Task: estimate the PBEsol+SOC result for RuCd2 (space group P4/mmm).
Answer: magnetic moment 0.10 μB per atom

Q: What does HISS give for trigonal VSn2S5Se (space group No. 156) (on the lattice of ZrSn2S5Se)?
A: The magnetic moment is 0.11 μB per atom.

Q: What does DFT-LDA give for tetragonal Sc2VMoGa2 (space group No. 115) (remark: doubtful)?
A: The magnetic moment is 0.00 μB per atom.

Task: estimate the SCAN+rVV10 result for tetragonal NbCoGa2 (space group No. 123) (-3% uniaxial strain along [100], other dimensions held).
Answer: magnetic moment 0.16 μB per atom

Q: What does HISS give for tetragonal CoGa2Se4 (space group No. 121) (+1.5% biaxial strain in the (001) plane, other dimensions held)?
A: The magnetic moment is 0.00 μB per atom.

Q: What does r²SCAN+rVV10 give for cubic Sr2MnSO6 (space group No. 225) (remark: not the ground state)?
A: The magnetic moment is 0.50 μB per atom.

Task: estimate the r²SCAN result for tetragonal NaTiSe2 (space group No. 119).
Answer: magnetic moment 0.25 μB per atom

Q: What does LDA+U give for monoclinic Fr2MnCdBrCl5 (space group No. 8)?
A: The magnetic moment is 0.50 μB per atom.

Q: What does PBEsol+SOC give for rhombohedral La2FeZnO6 (space group No. 148) (at 15 GPa)?
A: The magnetic moment is 0.20 μB per atom.

Q: What does DFT-LDA give for Sc3TiIn4 (space group I4/mmm) (on the lattice of LuSc3In4)?
A: The magnetic moment is 0.07 μB per atom.

Task: estimate the PBEsol+SOC result for cubic Tl2VF6 (space group No. 225).
Answer: magnetic moment 0.11 μB per atom

Q: What does DFT-LDA give for trigonal CoPdCu2In (space group No. 156) (remark: not the ground state)?
A: The magnetic moment is 0.29 μB per atom.

Task: estimate the DFT-LDA result for tetragonal TiAlCo2 (space group No. 123).
Answer: magnetic moment 0.11 μB per atom
Experimentally, TiAlCo2 (L2_1, Fm-3m) has a saturation moment per atom of 0.175 μB.

Task: estimate the mBEEF result for tetragonal Fe2CrCSn (space group No. 123).
Answer: magnetic moment 1.28 μB per atom

Q: What does r²SCAN give for tetragonal TaGaCo2 (space group No. 139)?
A: The magnetic moment is 0.50 μB per atom.

Task: estimate the DFT-LDA result for CaMn2As2 (space group P-3m1) (+3% biaxial strain in the (0001) plane, other dimensions held) (remark: not the ground state).
Answer: magnetic moment 1.78 μB per atom

Task: estimate the PBEsol+SOC result for tetragonal MnInGaTe4 (space group No. 82) (on the lattice of MgInGaTe4).
Answer: magnetic moment 0.71 μB per atom

Task: estimate the GGA-PBEsol result for Heusler MnPd2In.
Answer: magnetic moment 1.05 μB per atom

Task: estimate the HSE result for cubic CoCu4Sn (space group No. 216) (remark: not the ground state; doubtful).
Answer: magnetic moment 0.33 μB per atom

Task: estimate the rSCAN result for orthorhombic Cu2TiSnO6 (space group No. 25) (remark: not the ground state).
Answer: magnetic moment 0.20 μB per atom

Task: estimate the HSEsol result for monoclinic Pb2Mn2S3Te (space group No. 6).
Answer: magnetic moment 0.00 μB per atom

Task: estimate the HSEsol result for hexagonal PtNi5 (space group No. 187).
Answer: magnetic moment 0.93 μB per atom

Task: estimate the HSE result for Zr2FeAl3 (space group R-3m).
Answer: magnetic moment 0.42 μB per atom

Q: What does GGA-PBEsol give for orthorhombic Ca2Co2AgAuGe4 (space group No. 21) (remark: not the ground state)?
A: The magnetic moment is 0.23 μB per atom.

Task: estimate the GGA-PBEsol result for cubic Ba2MnTeO6 (space group No. 225) (-1.5% biaxial strain in the (001) plane) (remark: not the ground state).
Answer: magnetic moment 0.50 μB per atom

Task: estimate the GGA-PBEsol result for rhombohedral MnRu2Al (space group No. 166).
Answer: magnetic moment 0.00 μB per atom

Task: estimate the SCAN+rVV10 result for beta-cobalt pyrophosphate.
Answer: magnetic moment 0.55 μB per atom

Q: What does HSE give for cubic Mn3GaC (space group No. 221)?
A: The magnetic moment is 2.38 μB per atom.
In the lab, it shows a saturation moment per atom of 0.6622 μB (powder, in a saturating field, 4.2 K, high-field magnetisation).

Task: estimate the r²SCAN result for trigonal EuLaZn3In (space group No. 156).
Answer: magnetic moment 1.23 μB per atom

Task: estimate the rSCAN result for cubic calcium ferrate(IV) (on the lattice of SrFeO3).
Answer: magnetic moment 0.78 μB per atom

Q: What does DFT-LDA give for hexagonal TiWS2Te2 (space group No. 187)?
A: The magnetic moment is 0.00 μB per atom.

Q: What does r²SCAN+rVV10 give for CuAl2-type diiron boride (at 4 GPa)?
A: The magnetic moment is 1.52 μB per atom.
Experiment gives Fe2B (CuAl2 type, I4/mcm) at ambient pressure a saturation moment per atom of 1.27 μB.